Simulation summary

Experimentally, TiO2 (P42/mnm) has an ionisation energy of 8.2 eV ((110) face). PBEsol gives the (100) surface of rutile TiO2 [P42/mnm] (4.6 Å film) an ionization potential (IP) of 8.01 eV.